HSE06 predicts that a (111)-oriented surface of Fe [Fm-3m] (5.9 Å film) (remark: doubtful: the run may have ended in a false, metastable or unconverged electronic or spin state) has a density of states within about 0.2 eV of the Fermi energy of 0.625 states/eV per atom, a spin polarization ratio near the Fermi energy of -55.97 % and a maximum local spin moment of 3.066 μ_B.
PET-OMAD-S (machine-learned potential) gives the (100) surface of HfTaAu [P4/nmm] (10.3 Å film) a γ_surf of 2.21 J/m^2.
PET-OMat-S (machine-learned potential) predicts that La3PtTe2 [I4/mmm] has a G_Hill of 21.81 GPa, an isotropic Young's modulus in the Voigt–Reuss–Hill (VRH) scheme of 57.92 GPa, a C11 of 73.98 GPa, a C12 of 57.37 GPa, a C13 of 30.52 GPa and a C33 of 121.1 GPa.
PBEsol predicts that CePd2Al7In [Cm] has a density of states within about 0.4 eV of the Fermi energy of 0.999 states/eV per atom, a spin polarization ratio near the Fermi energy of 39.75 %, a maximum local spin moment of 0.564 μ_B and an energy of mixing ΔE_mix (reference states: CePd2Al8 and CePd2In8, both in space group C2/m) of 23.93 meV atom⁻¹.
r2SCAN+rVV10 gives a two-dimensional structure of MgGe2I6 [C2/m] (2 layers) a CBM depth below vacuum of 3.38 eV.
TM gives a cadmium atom occupying an aluminum lattice site (site 1 of 3) in Sr2MgIn3Al4 [P-4m2] (1 in 16) a density of states within about 0.4 eV of the Fermi energy of 0.290 states/eV per atom.
LAK predicts that a neutral selenium-on-hafnium antisite defect in ordered Hf0.5Zr0.5SSe [P2_1/m] (24-atom cell) has a theoretical max. energy gap near EF of 1.246 eV and a theoretical electronic gap between occupied and empty levels of 1.246 eV.
PBEsol gives Ag3Zn3Al2 [C2/m] a lowest ω_opt(Γ) (< 0 if imaginary) of -25.83 1/cm.
PBEsol predicts that CaRhZn [Pnma] has a volume of 18.6 A^3/atom.
PBEsol predicts that a molybdenum atom occupying an iron lattice site in FePtNi2 [I-4m2] (12.5% Mo) has a density of states within about 0.4 eV of the Fermi energy of 1.073 states/eV per atom, a spin polarization ratio near the Fermi energy of -28.60 %, a net magnetic moment of the simulation cell (spin only) of 29.81 μ_B and a maximum local spin moment of 2.962 μ_B.
r2SCAN+D3(BJ)-ATM gives a neutral In interstitial in Au4In2Sb [P21/m] (28-atom cell) a density of states within about 0.4 eV of the Fermi energy of 0.369 states/eV per atom.
AM05 predicts that Hf6TiMnPd4 [I4mm] (remark: not the ground state; doubtful: it includes the strain energy of another functional's geometry) has a heat of formation of -0.40 eV/atom.
HSE06 predicts that a (010)-oriented surface of double perovskite Ca2CrSbO6 (11.0 Å film) has an ionization energy of 6.05 eV.
MS-PBEl predicts that a (010)-oriented surface of ScAgF4 [P2_1/c] (10.3 Å film) has a CBM depth below vacuum of 3.69 eV.
HSE06 gives the (110) surface of Hf2Zr2TiN5 [I4mm] (4.5 Å film) a workfunction of 2.59 eV.
LDA predicts that a sheet of TaMoReS6 [Cm] (1 layer) has a CBM depth below vacuum of 4.59 eV.
HSE06 predicts that the (100) surface of SrRuFeGe2 [I-4m2] (6.1 Å film) has a theoretical VBM–CBM gap of 0.00 eV.
r2SCAN predicts that VIn2AlO6 [R3] has a maximum local spin moment of 1.638 μ_B.
PBEsol gives a (101)-oriented surface of Ti5Co4Al [P4/mmm] (5.7 Å film) a workfunction of 4.20 eV.
PET-OMAD-S (machine-learned potential) gives In3P2Sb [Cmc21] (remark: without LO-TO splitting) an ω_max(Γ) of 317 1/cm. Experimentally, In3P2Sb (alloy, F-43m) has a highest zone-centre phonon of 295 cm⁻¹ (film, room-temperature Raman scattering).
r2SCAN+rVV10 gives a thallium atom occupying an indium lattice site in In6Ga2PtO8 [Fm-3m] (1 in 12) (remark: doubtful: it includes the strain energy of another functional's geometry) a ΔE_sub of 1.48 eV.
HSE12s gives a neutral H vacancy in Ca5Ge3H [I4/mcm] (36-atom cell) a density of states within about 0.4 eV of the Fermi energy of 0.417 states/eV per atom.
PBEsol predicts that a (110)-oriented surface of V4Fe5Al [P4/mmm] (6.0 Å film) has a theoretical VBM–CBM gap of 0.00 eV.
rVV10 gives Mg3La3Ir2Au [P31m] a density of states within about 0.4 eV of the Fermi energy of 0.657 states/eV per atom.